{"formula": "orthorhombic SiO2", "sg": "Ama2", "case": "under 8 GPa", "xc": "GGA-PBEsol", "theoretical lowest direct band-gap energy E_dir [eV]": 6.208, "lab value": "SiO2 (P42/mnm) at ambient pressure: optical gap = 8.75 eV (single crystal, 290 K, optical absorption threshold)"}